Simulation summary

| compound | space group | system | functional | remark | theoretical smallest direct gap [eV] | lab value |
|---|---|---|---|---|---|---|
| tetragonal BaTiO3 | P4mm | +1.5% biaxial strain in the (100) plane, other dimensions held | HSEsol | - | 3.641 | unstrained BaTiO3 (tetragonal, P4mm): smallest direct gap 3.05 eV (single crystal, 298 K, from k^2 extrapolation, optical absorption edge) |
| TiO2 | P3221 | -0.8% uniaxial strain along [1-100] | r²SCAN | - | 3.963 | unstrained TiO2 (anatase, I41/amd): smallest direct gap 3.5 eV |
| MgZn3O4 | Cm | applied [010]–[100] shear of +3.6% | LDA | - | 1.187 | Mg0.25Zn0.75O (alloy, wurtzite, P63mc): band gap 3.8 eV (film, 300 K, optical absorption) |
| wurtzite magnesium telluride | P6_3mc | +2.4% (0001) biaxial strain | LDA | - | 1.952 | unstrained MgTe (β, wurtzite, P63mc): band gap 3.49 eV (direct) |
| WMoS2Se2 | P-3m1 | uniaxially strained by -1% along [1-100] | GGA-PBEsol | - | 1.405 | WMoS2Se2 (alloy, P63/mmc): optical gap 1.74 eV (nanostructure, UV-Vis absorbance) |
| Pb6S5Se | C2/m | - | GGA-PBE | - | 0.412 | - |
| ScB2N3 | Cmcm | - | TPSS | - | 0.483 | - |
| InBiSb4Se6Te3 | - | sheet, +2.4% biaxial strain in its plane | HSE06@PBE | - | 1.283 | - |
| In2GeSiO7 | Cm | +2% (001) biaxial strain | HSE06@PBE | - | 4.130 | - |
| Cs3RbF4 | Cmmm | +1.5% uniaxial strain along [100] | PBE0@PBE | - | 7.975 | - |
| Sc2AsPO8 | I-4m2 | - | B3LYP | - | 6.535 | - |
| I-AuBr | I41/amd | - | LDA | doubtful: it relaxed to a cell whose proportions differ from the given one's by over 8% | 1.119 | - |
| BiVO4 | P4/nbm | -2% biaxial strain in the (001) plane | GGA-PBEsol | - | 1.330 | - |
| Ga4Al3As6Bi | I-4m2 | - | GGA-PBEsol | - | 0.266 | - |
| Ba4Sb2O | I4/mmm | on the lattice of Sr4Sb2O | GGA-PBE | - | 0.230 | - |
| LaTiNO2 | Pmma | pressure: 10 GPa | LDA | - | 0.579 | - |
| vacancy-ordered double perovskite Cs2PtCl6 | Fm-3m | - | PBE0@PBE | - | 4.155 | optical gap 2.16 eV (powder) |
| Cs2HgSe | Fm-3m | - | r²SCAN | - | 2.222 | - |
| Li4SiO4 (tetralithium orthosilicate) | P-1 | - | PBE0@PBE | - | 7.664 | - |
| WMoO6 | P4/nmm | (110) biaxial strain, ε∥ = +1%, ε⊥ = 0 | HSE06@PBE | - | 1.408 | - |
| YbMg2Bi2 | P-3m1 | -1.2% (0001) biaxial strain | HSE | 4f levels left out | 1.062 | unstrained YbMg2Bi2 (P-3m1): band gap 0.2 eV (powder, thermal gap from Arrhenius fit of intrinsic resistivity) |
| Li4YSbO6 | C2 | - | GW (G0W0 from PBEsol) | - | 5.931 | - |
| B3N2P | Cm | uniaxially strained by +2.4% along [010] | HSE06@PBE | - | 2.489 | - |
| In2GaAlAs4 | I-4 | - | PBE+D3 | - | 0.581 | - |